Computed values

compound & space group & system & functional & result & experimental value \\
\hline
Ru$_{2}$VTiSi$_{4}$ & P4/mmm & lattice fixed to that of TiVNi$_{2}$Si$_{4}$ & PET-OMat-S (machine-learned potential) & lowest optical phonon at the zone centre (negative if imaginary) -44.32 cm⁻¹ & - \\
Y$_{3}$LaC$_{8}$ & Immm & - & HSE06 & formation energy -0.26 eV/atom & - \\
Y3Cu2Al & P4/mmm & - & rev-vdW-DF2 & density of states within about 0.2 eV of the Fermi level 0.623 states/eV per atom & - \\
Zr4InN2S & P-6m2 & - & r2SCAN+D3(BJ)-ATM & volume 16.1 Å³/atom & - \\
ScCuSe$_{2}$ & P4/mmm & - & PBEsol & density 5.918 g/cm³; mean distance to the nearest neighbour 2.647 Å; lattice constant a 3.758 Å; lattice constant c 5.294 Å; mean distance from the Cu site to its 6 nearest neighbours 2.654 Å & ScCuSe2 (trigonal, P-3): density = 5.39 g/cm³ (X-ray) \\
AgScSe2 & R-3m & - & r2SCAN+D3(BJ) & formation energy -1.26 eV/atom & - \\
Bi4As2Se3S & Cm & - & r2SCAN & hole mass (harmonic mean over directions) 0.296 m_e; highest zone-centre vibration of the computed cell 282.3 cm⁻¹; energy of mixing from Bi2AsS2 and Bi2AsSe2 in the C2/m structure 0.667 meV/atom & - \\
A15 AuTa$_{3}$ & - & (001) biaxial strain, ε = +1% & HSE06 & volume 18.0 Å³/atom & unstrained AuTa3 (Pm-3n): volume = 17.78 Å³/atom (diffraction) \\
6H-ZnS & - & at a pressure of 1.5 GPa & MACE-MPA-0 (machine-learned potential) & volume 19.8 Å³/atom & ZnS (8-layer polytype, P63mc) at ambient pressure: volume = 19.71 Å³/atom (diffraction) \\
IrHfGe & P$\bar{6}$m2 & - & mBEEF & volume 15.9 Å³/atom & - \\
SiC & P4$_{2}$/mnm & (001) biaxial strain, ε = +0.8% & MACE-MPA-0 (machine-learned potential) & energy relative to the unstrained cell 1.974 meV/atom; mean in-plane stress, positive in tension 3.555 GPa & - \\
BiAuBa$_{2}$ & Fm$\bar{3}$m & - & PBEsol+D3(BJ) & formation energy -0.87 eV/atom & - \\